## In3GaSbAs3 in Pmm2
r²SCAN results
cell volume per atom: 28.6 A^3/atom

## InPS4 in I-4, 4 GPa
PET-OMAD-S+D3(BJ) (machine-learned potential) results
cell volume per atom: 20.0 A^3/atom
measured: InPS4 (I-4) at ambient pressure: volume = 23.87 Å³/atom (diffraction)

## W2N (ditungsten nitride) in P-31m, (0001) biaxial strain, ε = +2%
optB88-vdW results
cell volume per atom: 12.7 A^3/atom

## SnGeCO in P3m1
r2SCAN+rVV10 results
cell volume per atom: 15.2 A^3/atom

## CdHgTe2 in P4/mmm
MACE-MPA-0 (machine-learned potential) results
cell volume per atom: 29.4 A^3/atom

## TaMo2ReS8 in P-6m2
PBE+D3(BJ) results
cell volume per atom: 17.6 A^3/atom

## Zr2TaCo3 in Cm
PET-OMat-S (machine-learned potential) results
cell volume per atom: 15.9 A^3/atom

## CsCl-type ruthenium monosilicide in Pm-3m
GGA-PBE results
cell volume per atom: 12.8 A^3/atom

## GaAlO3 in R32, R32 order with 75% unlike pairs
MACE-MPA-0 (machine-learned potential) results
cell volume per atom: 9.3 A^3/atom

## PbCdS2 in R3m, at 2 GPa
PET-OMat-S (machine-learned potential) results
cell volume per atom: 29.2 A^3/atom

## Hf5NbN6 in P-3m1, (0001) biaxial strain, ε = -1%
r²SCAN results
cell volume per atom: 11.2 A^3/atom

## ordered Sn0.6Ge0.4 in P4/mbm
PET-OMat-S (machine-learned potential) results
cell volume per atom: 24.7 A^3/atom

## ordered Mg0.5Zn0.5O in R3m, under uniaxial strain of +1.2% in the [11-20] direction
GGA-PBE results
cell volume per atom: 12.3 A^3/atom

## SiGe in P63/mmc
PET-OMat-S (machine-learned potential) results
cell volume per atom: 18.4 A^3/atom

## ordered Sr0.5Ca0.5O in P4/mmm
GGA-PBEsol results
cell volume per atom: 15.4 A^3/atom

## BP (boron phosphide) in P6_3/mmc
LDA results
cell volume per atom: 15.5 A^3/atom
measured: BP (F-43m): volume = 11.77 Å³/atom (diffraction)

## Ti3Pt3Ge2Si in P3m1, (0001) biaxial strain, ε = +0.5%
PET-OMat-S (machine-learned potential) results
cell volume per atom: 17.7 A^3/atom

## ordered Mg0.6Cd0.4O in I4/mmm, (100) biaxial strain, ε = +2.4%
PET-OMAD-S (machine-learned potential) results
cell volume per atom: 11.5 A^3/atom

## InPbSi in P6_3/mmc, 0.5 GPa
GGA-PBEsol results
cell volume per atom: 23.6 A^3/atom

## SnC (tin carbide) in P6_3mc, 12 GPa
r²SCAN results
cell volume per atom: 14.9 A^3/atom

## NiAs-type molybdenum mononitride in P6_3/mmc, 10 GPa
GGA-PBE results
cell volume per atom: 9.8 A^3/atom
measured: MoN (P63mc) at ambient pressure: volume = 10.01 Å³/atom (diffraction)

## spiroffite (Mn2Te3O8)
PBE+U results
cell volume per atom: 16.6 A^3/atom
measured: volume = 15.67 Å³/atom (diffraction)

## CdAg in P-6m2
LDA results
cell volume per atom: 17.5 A^3/atom
measured: CdAg (Pm-3m): volume = 18.46 Å³/atom (diffraction)

## LiMg2Ga in Fm-3m
GGA-PBE results
cell volume per atom: 18.7 A^3/atom
measured: volume = 17.72 Å³/atom (diffraction)

## ZrSi5C5Sn in P3
PET-OMat-S (machine-learned potential) results
cell volume per atom: 12.7 A^3/atom

## NaSb in P2_1/c
GGA-PBEsol results
cell volume per atom: 29.1 A^3/atom
measured: volume = 29.80 Å³/atom (diffraction)

## RhCu in P-6m2
GGA-PBE results
cell volume per atom: 13.3 A^3/atom

## FeO in R-3m
GGA-PBEsol results
cell volume per atom: 9.2 A^3/atom
measured: volume = 10.04 Å³/atom (12 K, diffraction)

## SrZn2CO in P3m1
SevenNet-l3i5 (machine-learned potential) results
cell volume per atom: 14.9 A^3/atom

## SnGeSi2O8 in Pm, 7.5 GPa
GGA-PBE results
cell volume per atom: 9.2 A^3/atom

## ordered Si1.5Ge0.5C in I-4m2
revPBE results
cell volume per atom: 14.3 A^3/atom

## Ni3AgCu2Sn2 in Cmmm, (100) biaxial strain, ε = +1.6%
GGA-PBE results
cell volume per atom: 14.6 A^3/atom